First-principles data

LaMg4Zn2 (Pnnm); r2SCAN; crystallographic density Dx 3.87 g cm⁻³; formation energy with respect to competing phases 18 meV per atom; atomisation energy per atom 2.15 eV/atom; density of states at the Fermi level 0.50 per eV per atom
chalcopyrite MgSiP2; TASK; computed Eg^dir − Eg (TASK) 0.00 eV
CaHgSi2P4 (I-4, tetragonal), (101) face; r2SCAN; surface energy σ 0.60 J m-2
ScGaO3 (C2/m, monoclinic); HSE06; computed VBM–CBM gap 5.33 eV
NdSBr (P2_1/c, monoclinic); r2SCAN+rVV10; formation energy from the elements -2.32 eV/atom
stannite-type Cu2CdSiTe4, temperature: 600, carriers: electrons, doping: 19; r2SCAN's bands with HSE06's correction to the gap (with spin-orbit coupling); computed E_gap with SO coupling 1.17 eV
SrZn2N2 (P-3m1); HSE06; computed VBM–CBM gap 1.66 eV; vs measured: band gap = 1.6 eV (powder)
Sr8Sb4OF2 (I4/mmm, tetragonal); r2SCAN+rVV10; formation energy from the elements -2.01 eV/atom
CaIn (I4/mmm, tetragonal); linear response in r2SCAN; electron-phonon coupling parameter λel-ph 0.33
VBO4 (I-4, tetragonal); AFQMC on the volume (with the RPA's size correction); AFQMC equilibrium volume 13.96 Å³ per atom; relative AFQMC correction to the equilibrium volume 5.4 %
ordered Mg0.5Zn0.5S (Pna2_1, orthorhombic), temperature: 300; Boltzmann equation in r2SCAN+rVV10; BTE-calculated mean phonon thermal conductivity κph at 300 K using the r²SCAN functional 12.88 W m⁻¹ K⁻¹; smallest principal value of the lattice thermal conductivity tensor at 300 K from the Boltzmann transport equation with r²SCAN 12.38 W m⁻¹ K⁻¹; κL anisotropy (max/min) at 300 K from the r²SCAN phonon BTE 1.10; mean relative spectral width of the phonon modes at 300 K from Boltzmann transport theory at the r²SCAN level 1.10 %; wave-like tunneling fraction of the lattice thermal conductivity at 300 K from the Boltzmann transport equation with r2SCAN 1.50 %
Nb2B (I4/mcm, tetragonal); r2SCAN, from the Fermi surface; average plasma frequency 4.52 eV